PtNi7 (Fm-3m) / AM05 / net spin moment: 0.60 μ_B/atom
Sr2SbH (P4/nmm) / WC / formation energy from the elements: -1.05 eV/atom
Ca2PbCl6 (C2/m), using the Ca2PbBr6 cell parameters / r2SCAN+rVV10 (remark: without LO-TO splitting) / highest-frequency Γ mode without LO–TO splitting: 252 cm⁻¹
CaWO4 (I41/a) / PET-OMAD-S (machine-learned potential) / isotropic shear modulus μ (Hill approximation): 27.54 GPa / modulus of elasticity (Hill average): 74.26 GPa / elastic tensor component C11: 141.5 GPa / elastic tensor component C12: 69.89 GPa / elastic tensor component C13: 46.76 GPa / elastic tensor component C33: 127.8 GPa; vs measured: shear modulus 37.23 GPa (tetragonal, 293 K, Hill average of single-crystal elastic constants), Young's modulus 96 GPa, C11 143.9 GPa (300 K, ultrasound velocities), C12 62.6 GPa (tetragonal, single crystal, 298 K), C13 56.2 GPa (at 300 K), C33 127 GPa (tetragonal, single crystal, 298 K)
Rh3PtB4 (C222) / RPA@r2SCAN (remark: doubtful: the cell and its end members may not have kept one structure) / ΔH_mix relative to PtB (I4/mmm) and RhB (I4/mmm): 50.58 meV atom⁻¹
FeIr3 (P2/m) / SevenNet-l3i5 (machine-learned potential) / bulk modulus: 254 GPa
TaCuAl (P-62m) / DFT-r2SCAN / electronic density of states near the Fermi level (within about 0.2 eV): 0.462 states/eV per atom
LaInTe2 (R3m) / PET-MAD-S 1.6 (machine-learned potential) / isotropic shear modulus μ (Hill approximation): 12.51 GPa / modulus of elasticity (Hill average): 32.13 GPa / elastic tensor component C11: 42.96 GPa / elastic tensor component C12: 15.11 GPa / elastic tensor component C13: 16.80 GPa / elastic tensor component C33: 40.54 GPa
CaAl2S4 (I422) / DFT (LDA) (remark: doubtful) / harmonic average of the effective mass of holes over crystal directions: 1.037 m₀
CsCl-type rhodium aluminide, (111) biaxial strain, ε = -1% / DFT (LDA) / min. optical phonon freq. at Γ (imag. as negative): 285.4 cm⁻¹
w-boron nitride (P6_3mc), +2.4% [11-20] uniaxial strain / DFT-PBEsol / V/N: 6.0 Å3/atom; vs measured: unstrained BN (F-43m): volume 5.91 Å³/atom (diffraction)
Mg2Cd2Hg2TeS5 (C2), +3% [010] uniaxial strain / MACE-MPA-0 (machine-learned potential) / V/N: 27.4 Å3/atom
VTaGe4 (C2/m) / DFT-PBEsol (remark: without LO-TO splitting) / highest-frequency Γ mode without LO–TO splitting: 252 cm⁻¹
CuAg2Ni3O6 (C2/m) / DFT-r2SCAN / net spin moment: 0.25 μ_B/atom
V3PtN (Pm-3m) / DFT (LDA) / electronic density of states near the Fermi level (within about 0.2 eV): 0.938 states/eV per atom
In3AlP2Sb2 (P3m1) / DFT-PBEsol (remark: without LO-TO splitting) / highest-frequency Γ mode without LO–TO splitting: 396 cm⁻¹
RbKZnO2 (I4mm) / SevenNet-l3i5 (machine-learned potential) / formation energy from the elements: -1.28 eV/atom
ScIn2GaN4 (C2/m), (010) biaxial strain, ε = +3% / DFT-r2SCAN (remark: doubtful) / average electronic part of the relative permittivity: 9.104 / long-wavelength index of refraction (isotropic average): 3.017
stannite Cu2HgSnTe4, (001) plane strained biaxially by +2.25%, remaining dimensions unchanged / PET-MAD-S 1.6 (machine-learned potential) / min. optical phonon freq. at Γ (imag. as negative): 42.84 cm⁻¹
La3GeSe2 (C2/m) / DFT-HSE06 / electronic density of states near the Fermi level (within about 0.4 eV): 0.287 states/eV per atom
WAl2 (Cmcm), at 1.5 GPa / DFT-r2SCAN / lattice constant a: 3.700 Å / b: 13.15 Å / c-axis lattice parameter: 3.668 Å / volumetric mass density: 8.852 g cm⁻³ / average nearest-neighbor distance ⟨d_NN⟩: 2.612 Å / minimum distance from W to its nearest neighbors: 2.626 Å
KRbTlI3 (C2/c) / DFT-r2SCAN (remark: doubtful) / electron effective mass: 0.45 m₀
hafnium silicate (P-42_1m) / GW (G₀W₀@HSE06) / calculated band gap E_g: 5.48 eV; vs measured: HfSiO4 (amorphous): band gap 6.0 eV
Mg2CdZnO4 (P-4m2), (001) biaxial strain, ε = +3% / DFT (LDA) / ΔE vs. the undeformed cell: 3.800 meV atom⁻¹ / mean biaxial stress (tension positive): 1.503 GPa